First-principles data

## Cr3VTe6 (space group R-3)
GGA-PBE results
crystal density: 6.405 g/cm3
avg. NN distance r_NN: 2.735 Å
a-axis lattice constant: 6.930 Å
lattice parameter c: 18.18 Å
average distance from V to its 6 nearest neighbors: 2.758 Å
average distance from Cr to its 6 nearest neighbors: 2.745 Å

## AlLaTe3 (space group I-4m2), Sr substitutional on La, site fraction 1/5
PBEsol+D3(BJ) results
remark: doubtful: it includes the strain energy of another functional's geometry
substitutional energy: 0.28 eV

## PtTiSi (space group Pnma), (001)-oriented surface, t_film = 11.1 Å
PET-OMat-S (machine-learned potential) results
surface energy σ: 2.08 J/m²

## NiZr2 (space group I4/mcm), (101)-oriented surface, t_film = 10.0 Å
GGA-PBE results
near-Fermi-level density of states (DOS, window half-width ≈ 0.2 eV): 1.140 states/eV per atom

## ordered Cd0.75Zn0.25Te (space group Cm), (010)-oriented surface, t_film = 11.3 Å
revPBE+D3(BJ) results
remark: doubtful: it includes the strain energy of another functional's geometry
surface energy σ: 0.42 J/m²

## ordered Hf0.25Zr0.25Ti0.5Si2 (space group C222), neutral Si vacancy (next to 2 Hf, 9 Si and 3 Ti), 36 atoms per supercell, pure elements as reference
AM05 results
remark: doubtful: it includes the strain energy of another functional's geometry
defect formation energy: 2.85 eV

## ZrTi2CN2 (space group I4mm), P substitutional on N (next to 2 Ti and 4 Zr), site fraction 1/10
GGA-PBEsol results
substitutional energy: 4.48 eV

## Al2GaScO6 (space group R3), neutral Al vacancy (site 1 of 2), 40-atom host supercell
GGA-PBEsol results
mean outward relaxation of the nearest neighbours around the defect: 0.211 Å
maximum displacement of a host atom from its unrelaxed position: 0.244 Å

## WNbTe4 (space group P-6m2), neutral antisite W on the Te sublattice (next to 3 W), 24 atoms per supercell, pure elements as reference
rev-vdW-DF2 results
defect formation energy: 4.07 eV

## Mo3Sb7 (trimolybdenum heptaantimonide) (space group Im-3m)
r²SCAN results
remark: doubtful: the average over energy may be far from the value at the Fermi level itself, and can even change the other way
near-Fermi-level density of states (DOS, window half-width ≈ 0.4 eV): 0.694 states/eV per atom

## wolframite indium orthotantalate (space group P2/c)
HSE results
computed energy gap: 5.30 eV

## Sr2HfSnO6 (space group I4/m), (100) surface, 8.5 Å film
LDA results
CBM depth below vacuum: 3.71 eV

## Sb4S3Te3 (space group C2/m), (010) surface, 4.1 Å film
GGA-PBE results
surface energy σ: 0.08 J/m²

## MnS (manganese monosulfide) (space group R-3m), Fe substitutional on Mn, site fraction 1/14
LDA results
net spin magnetization integrated over the cell: 1 Bohr magnetons
maximum local spin moment: 4.104 Bohr magnetons

## ordered PbTe0.75Se0.25, 2D form
rev-vdW-DF2 results
remark: doubtful
VBM depth below vacuum: 4.35 eV

## SrMnO3 (strontium manganese trioxide) (space group P6_3/mmc)
r²SCAN results
remark: not the ground state; doubtful: it includes the strain energy of another functional's geometry
ΔE_f: -2.56 eV per atom

## SnPb5Se6 (space group C2/m)
GGA-PBEsol results
mean atomic volume: 27.9 Å³/atom

## CrNaSe2 (space group R-3m)
r2SCAN+rVV10 results
remark: doubtful: it includes the strain energy of another functional's geometry
ΔE_f: -1.10 eV per atom

## 2H-WS2 (space group P63/mmc), sheet, 3 layers
BLYP results
VBM depth below vacuum: 5.01 eV
experimental value: WS2 (R3m): ionisation energy 5.74 eV (film, 1 layer)

## YAuGe (space group P63mc)
GGA-PBE results
mean atomic volume: 21.2 Å³/atom
experimental value: volume 20.52 Å³/atom (diffraction)

## ordered SnS1.5Te0.5 (space group R-3m)
MACE-MPA-0+D3(BJ) (machine-learned potential) results
ΔE_f: -0.42 eV per atom

## W2TaMo (space group Ama2)
r²SCAN results
mean atomic volume: 16.7 Å³/atom

## In5AlN6 (space group P3m1), neutral In vacancy (site 1 of 5), 36-atom cell
GGA-PBE results
net spin magnetization integrated over the cell: 2.993 Bohr magnetons
maximum local spin moment: 0.652 Bohr magnetons

## Ge3C (space group P-4m2), Ga substituting for Ge (site 2 of 4), 4.17% Ga
GGA-PBEsol results
near-Fermi-level density of states (DOS, window half-width ≈ 0.4 eV): 0.111 states/eV per atom